Crystal & Space group & Case & Functional & Remark & Result & measured \\
\hline
Ni2TiO4 & Fd-3m & - & DFT (PBEsol) & - & electron effective mass 2.58 m0 & - \\
La2WMoN6 & Pmm2 & - & DFT (PBE) & - & formation enthalpy -0.96 eV per atom & - \\
Li4Hf2SiGeO10 & P-4m2 & - & DFT (PBEsol) & - & ρ_calc 5.434 g cm⁻³; ⟨dNN⟩ 1.829 Å; lattice parameter a 6.827 Å; c-axis length 4.233 Å; mean radius of the first coordination shell around the hafnium site 1.918 Å & - \\
CdZn4SSe4 & R3m & uniaxially strained by -0.75% along [0001] & DFT (PBE) & - & strain averaged over the two transverse directions 0.199 % & - \\
AlBN2 & R3m & (0001)-plane biaxial strain: +2% & TPSS & - & calculated E_gap 3.27 eV & - \\
Zn2GaAl3O8 & Cm & (010)-plane biaxial strain: -4.5% & DFT (LDA) & - & cell volume per atom 9.4 Å^3/atom & - \\
HfW2TiO8 & Cmm2 & +0.75% biaxial strain in the (001) plane & DFT (r2SCAN) & - & DOS within ~0.4 eV of EF 0.372 states/eV per atom & - \\
GeC & - & two-dimensional structure, uniaxial ε = -0.8% along the shortest lattice translation & revPBE+D3(BJ) & - & IP 4.72 eV & - \\
AlBP2 & P1 & P1 ordering & DFT (PBE) & doubtful: it includes the strain energy of another functional's geometry & formation enthalpy -0.26 eV per atom & - \\
cubic CsPbCl3 & Pm-3m & - & DFT (r2SCAN) & - & cell volume per atom 36.6 Å^3/atom & volume = 35.22 Å³/atom (diffraction) \\
HoB2 & P6/mmm & +1% biaxial strain in the (0001) plane & DFT (r2SCAN) & - & mean Fermi speed 5.841 10⁵ m/s; max. atomic spin moment ms 3.966 Bohr magnetons; strain energy 2.853 meV per atom; average in-plane stress (tensile positive) 3.921 GPa & - \\
W4S2Se3Te3 & P3m1 & - & rVV10 & - & B0 48 GPa & - \\
Sr3HfTi2O9 & P-3m1 & (0001)-plane biaxial strain: -1.5% & DFT (PBEsol) & - & lattice parameter a 5.515 Å; c-axis length 6.953 Å; ρ_calc 6.176 g cm⁻³; ⟨dNN⟩ 2.103 Å; shortest bond length from Ti to its first coordination sphere 1.925 Å; maximum distance from Ti to its first-shell neighbors 1.952 Å & - \\
GeSi2C2Sn & Imm2 & uniaxially strained by -0.5% along [010] & DFT (PBEsol) & - & DOS within ~0.2 eV of EF 0.252 states/eV per atom; strain energy 0.114 meV per atom; stress along the uniaxial loading direction (positive for tension) -0.641 GPa & - \\
Ag3Cu3Bi2 & Pmm2 & -3% biaxial strain in the (001) plane & vdW-DF-cx & - & cell volume per atom 18.0 Å^3/atom & - \\
PdCrO2 & C2/m & -3% uniaxial strain along [010] & DFT (LDA) & - & cell volume per atom 10.2 Å^3/atom & - \\
LiSc & P4/nmm & P4/nmm ordering, 50% unlike pairs & r²SCAN+D3(BJ) & - & DOS within ~0.2 eV of EF 1.180 states/eV per atom; energy relative to the P4/nmm ordering with 17% unlike pairs 97.25 meV per atom & - \\
LiBiO3 & R-3 & - & HSE06@PBE & - & calculated E_gap 2.63 eV & LiBiO3 (Pccn): band gap = 1.63 eV \\
PbGe & F-43m & on the lattice of SnGe & DFT (PBE) & - & DOS within ~0.2 eV of EF 0.139 states/eV per atom & - \\
rocksalt ScN & Fm-3m & uniaxially strained by -1.2% along [110] & DFT (PBE) & - & cell volume per atom 11.4 Å^3/atom & unstrained ScN (Fm-3m): volume = 10.94 Å³/atom (diffraction) \\
Cd2ZnSeTe2 & Imm2 & +4.5% shear deformation between [010] and [001] & DFT (LDA) & - & ⟨dNN⟩ 2.609 Å; shortest bond length from Cd to its first coordination sphere 2.622 Å; maximum distance from Cd to its first-shell neighbors 2.762 Å & - \\
GeSi5 & P31m & - & GFN1-xTB (tight binding) & without LO-TO splitting & highest phonon wavenumber at q = 0 (without LO–TO splitting) 444 cm⁻¹ & - \\
InGa2Al5N8 & P-42m & (001)-plane biaxial strain: -1.5% & PET-OMat-S (machine-learned potential) & - & strain energy 4.393 meV per atom; average in-plane stress (tensile positive) -4.091 GPa & - \\
In2O3 & Pbcn & (001) plane strained biaxially by +1.5%, remaining dimensions unchanged & PBE0@PBE & - & calculated E_gap 2.93 eV & unstrained In2O3 (bixbyite, Ia-3): optical gap = 3.71 eV \\
TlAuSnF6 & P3m1 & - & GW (G₀W₀@PBEsol) & - & calculated E_gap 3.80 eV & - \\
Ca2OF2 & Cmmm & - & SevenNet-l3i5 (machine-learned potential) & - & cell volume per atom 14.8 Å^3/atom & - \\
Sr2FeCuO6 & Fm-3m & - & DFT (PBEsol) & - & net magnetic moment μ 0.35 Bohr magnetons per atom & - \\
HfGeSi2O8 & Pmmm & - & DFT (r2SCAN) & - & ρ_calc 6.369 g cm⁻³; ⟨dNN⟩ 1.841 Å; lattice parameter a 2.856 Å; b 6.299 Å; c-axis length 6.308 Å; average Hf-site bond length (6 nearest neighbors) 1.994 Å & - \\
Tl2InGaF6 & Fm-3m & - & DFT (PBEsol) & - & formation enthalpy -2.05 eV per atom & - \\
Bi4O4Cl3Br & Amm2 & +3% biaxial strain in the (001) plane, other dimensions held & PBE+D3(BJ) & doubtful & hole effective mass (harmonic mean over directions) 2.067 m0 & - \\
GeSi2N4 & Pm & - & GFN1-xTB (tight binding) & - & hole effective mass (harmonic mean over directions) 1.967 m0 & - \\
Ta5NbC3 & Cm & - & PET-MAD-S 1.6 (machine-learned potential) & - & cell volume per atom 13.9 Å^3/atom & - \\